First-principles data

formula & space group & system & functional & remark & result & expt. \\
\hline
h-TiAl2 & - & (100) facet, 5.9 Å thick & GGA-PBE & - & E_vac − EF 4.2 eV & - \\
monoclinic AuInSn & C2/m & (110) facet, 10.7 Å thick & GGA-PBE & - & mean density of states in a window of roughly ±0.2 eV centred on EF 0.467 states/eV per atom & - \\
tetragonal Pd2Cu3 & P4/mmm & Au(Cu) defect (site 2 of 4), 16.7% Au doping & LAK & doubtful & mean density of states in a window of roughly ±0.4 eV centred on EF 0.389 states/eV per atom & - \\
hexagonal ordered W0.75Mo0.25S2 & P-6m2 & - & GFN1-xTB (tight binding) & doubtful: it relaxed to a cell whose proportions differ from the given one's by over 8% & theoretical largest gap near EF 0.815 eV; theoretical occupied-unoccupied gap 0.815 eV & W0.75Mo0.25S2 (alloy, P63/mmc): optical gap = 1.9 eV (1 layer, reflectance contrast at room temperature) \\